Experiment gives unstrained NaNbO3 (R3c) a volume of 11.93 Å³/atom (84 K, diffraction). We ran DFT (PBE) on NaNbO3 (space group R3c) (-1.5% uniaxial strain along [0001]) and found that its atomic volume is 12 Å³/atom.
When ordered WSe0.5Te1.5 (space group Pm, #6) (+1.5% uniaxial deformation along [010]) is calculated with rev-vdW-DF2, the atomic volume is 25 Å³/atom.
When a sheet of HfSeO is calculated with DFT (PBEsol), the min. optical phonon freq. at Γ (imag. as negative) is 129.2 cm-1.
Experimentally, HfO2 (P21/c) at ambient pressure has a volume of 11.53 Å³/atom (diffraction). When HfO2 (space group P42/nmc) (at 9 GPa) is calculated with PET-OMat-S (machine-learned potential), the atomic volume is 11 Å³/atom.
We ran DFT (PBE) on HfSiC2 (space group R3m, #160) (+0.5% uniaxial deformation along [1-100]) and found that its atomic volume is 13 Å³/atom.
When In4PSb3 (space group Pmm2) (+3.6% uniaxial strain along [001]) is calculated with DFT (PBEsol), the atomic volume is 32 Å³/atom.
We ran DFT (PBEsol) on Sr2HfSnO6 (space group P4/mmm) and found that its atomic volume is 14 Å³/atom.
We ran PBEsol+D3 on MgZn3O4 (space group P3m1) and found that its atomic volume is 12 Å³/atom.
When CdMg2Bi2 (space group P-3m1, #164) is calculated with DFT (r2SCAN), the average DOS within approximately ±0.2 eV of the Fermi level is 0.181 states/eV per atom.
In experiments on NbP (non-centrosymmetric tetragonal, I41md) at ambient pressure, the band gap is 0 eV (metallic, no gap). We ran DFT (PBEsol) on NbP (space group P-6m2) (at 2.5 GPa) and found that its calculated VBM–CBM gap is 0.0 eV.
We ran HSE06@PBE on PbSi3C4 (space group P3m1, #156) and found that its calculated VBM–CBM gap is 1.3 eV.
We ran DFT (PBEsol) on Ba3ReH7 (space group P6_3/mmc, #194) and found that its CBM effective mass is 2.08 m_0.